DFT results

rhombohedral PdCo5Fe (space group R3m) by MACE-MPA-0 (machine-learned potential) -> minimum optical phonon frequency ω_min at the Γ point (imaginary modes negative) 53.09 1/cm
tetragonal MoLa2O6 (space group I4_1/acd), Pb(Mo), 1 out of 4 by PBEsol -> cell parameter a 5.719 angstrom, lattice parameter c 32.31 angstrom, average of the 4 shortest interatomic distances from the doping site 2.087 angstrom, volume change per atom 0.626 %
GaAlTeS (space group P3m1), Sb substituting for Te, 1 in 9 by rVV10 -> energy of substitution 1.12 eV
chalcopyrite GaCuS2, Te(Cu), 1 out of 8 by DD-RSH-CAM (remark: doubtful) -> theoretical largest energy gap near the Fermi level 1.935 eV; vs lab value: undoped GaCuS2 (chalcopyrite, I-42d): band gap = 2.43 eV
rhombohedral Ba2N (space group R-3m), (11-20) slab, 9.9-Å-thick slab by r2SCAN -> work function φ 2.15 eV
ZrReS4, Ta substituting for Re in a sheet, 1 in 6 by r2SCAN -> D(E) averaged from about 0.4 eV below to about 0.4 eV above EF 0.344 states/eV per atom
monoclinic ZnCaP (space group C2/m), (001) slab, 6.3-Å-thick slab by r2SCAN -> valence band maximum below the vacuum level 3.07 eV
orthorhombic Ti2PbO5 (space group Pmmn), (100) slab, 7.4-Å-thick slab by r2SCAN -> surface energy γ 0.74 J/m²